DFT results

Q: What does r2SCAN give for the neutral point defect V_O in Pb6(BAs4O16)(AsO4) (P-4, tetragonal) (μ_O at the O-rich limit)?
A: The defect formation energy is 2.1 eV.

Task: estimate the HSE06 result for Ca2Cu2HfS5 (C2/m, monoclinic).
Answer: energy of formation -1.5 eV/atom

Task: estimate the r2SCAN result for Ho3RhO6 (R-3).
Answer: bulk modulus 161 GPa

Q: What does r2SCAN+rVV10 give for AgHg2BSe4 (I-4, tetragonal)?
A: The energy of the cheapest swap of two unlike atoms is 0.01 eV.

Task: estimate the r2SCAN+rVV10 result for cubic antiperovskite Ca3BiN.
Answer: density 4.95 g/cm³, energy above competing phases -130 meV/atom and cohesive energy 4.06 eV/atom

Task: estimate the r2SCAN+rVV10 result for the (110) surface of InGa2N3 (Cmc21).
Answer: surface energy 2.0 J/m2

Task: estimate the r2SCAN result for RbAu(SeO4)2 (C2/m, monoclinic).
Answer: electrons' distance to the next band at their edge 3.15 eV, holes' least distance to the next band, among the states near their edge 0.38 eV, hole mass in the lightest direction 1.97 mₑ, distance from the holes' edge to the other spin's 0.00 eV and holes' distance to the next band at their edge 0.62 eV

Q: What does r2SCAN give for the point defect Cl_i in Zr2GaC MAX phase (remark: with one Ga atom pushed out of its site, with the framework broken)?
A: The binding energy of one added Cl atom is 2.30 eV.

Q: What does r2SCAN give for Pm3Al (P63/mmc, hexagonal)?
A: The volume is 29 Å³/atom.

Task: estimate the HSE06 result for BaTa4O6 (P4/mmm, tetragonal).
Answer: density 11.15 g/cm³ and energy above competing phases 33 meV/atom

Q: What does r2SCAN give for strontium monoaluminate (Cmcm, orthorhombic)?
A: The volume is 10 Å³/atom.
Experimentally, SrAl2O4 (P21) has a volume of 13.71 Å³/atom (diffraction).

Task: estimate the r2SCAN+rVV10 result for Rb2Hg3Br8 (C2/m, monoclinic).
Answer: volume 36 Å³/atom

Task: estimate the r2SCAN result for the (110) facet of Pr3BiO4Br4 (P4mm, tetragonal).
Answer: surface energy 0.9 J/m2

Task: estimate the r2SCAN result for P as a dilute alloying solute in ZnHf4N3 (P63/mmc, hexagonal).
Answer: heat of solution of P on N's site -0.67 eV, heat of solution of P on N's site at saturation 2.09 eV and change of volume by one atom of P on N's site 9.8 Å³

Q: What does PBEsol give for the (331) surface of Sc2OsIr (Fm-3m)?
A: The work function is 4.1 eV.

Q: What does r2SCAN+rVV10 give for ScSb3Te6 (R-3m, rhombohedral)?
A: The theoretical excess of a free layer's least direct gap over its band gap is 0.23 eV, the depth of a free layer's highest filled level below the vacuum's is 5.30 eV, the step in the vacuum level across a free layer is 0.00 eV, the theoretical excess of a free layer's band gap over the crystal's is 0.16 eV and the net moment of a free layer is 0 μB per nm².